Calculated properties

[DFT-r2SCAN] Hf3NbC2Si2 (space group P3m1, no. 156): volume = 15.0 Å³ per atom
[PET-MAD-S 1.6 (machine-learned potential)] θ-tantalum nitride, -0.75% biaxial strain in the (10-10) plane: volume = 10.6 Å³ per atom [measured: unstrained TaN (P-6m2): volume = 10.78 Å³/atom (diffraction)]
[DFT-r2SCAN] V2Pd (space group P4/nmm): volume = 13.8 Å³ per atom
[DFT-PBEsol] LuNi2Si2 (space group I4/mmm, no. 139), -2% uniaxial strain along [100]: volume = 14.0 Å³ per atom
[BLYP] TaNb6Au (space group Pm-3, no. 200): volume = 19.0 Å³ per atom
[DFT-HSE06] InGa4Sb5 (space group R3m, no. 160), +2.4% biaxial strain in the (0001) plane: volume = 31.3 Å³ per atom
[MACE-MPA-0 (machine-learned potential)] Sr2Y2LiAgSe6 (space group Amm2, no. 38): volume = 25.8 Å³ per atom
[DFT-PBEsol] La2Sc2Sn2N (space group I4/mmm, no. 139): volume = 23.7 Å³ per atom
[DFT-r2SCAN] TiNbMoZn (space group P4mm, no. 99): volume = 16.0 Å³ per atom
[vdW-DF2] Sn2Te2S (space group C2/m, no. 12): volume = 33.5 Å³ per atom
[PBEsol+D3(BJ)] lithium hydrosulfide (LiSH) (space group Ama2, no. 40) (remark: doubtful: it relaxed to a cell whose proportions differ from the given one's by over 8%): volume = 14.4 Å³ per atom [measured: volume = 15.90 Å³/atom (diffraction)]
[MACE-MPA-0 (machine-learned potential)] SrGaN (space group P4/nmm): volume = 19.3 Å³ per atom
[DFT (LDA)] Sr3SnSe4 (space group Pm-3m, no. 221): volume = 28.2 Å³ per atom
[DFT-PBEsol] AuAlF6 (space group R-3, no. 148): volume = 12.4 Å³ per atom
[DFT (LDA)] NaK2Br3 (space group I4/mmm, no. 139): volume = 29.8 Å³ per atom
[DFT-PBEsol] hexagonal molybdenum phosphide, -1% biaxial strain in the (11-20) plane: volume = 14.0 Å³ per atom [measured: unstrained MoP (P-6m2): volume = 14.35 Å³/atom (diffraction)]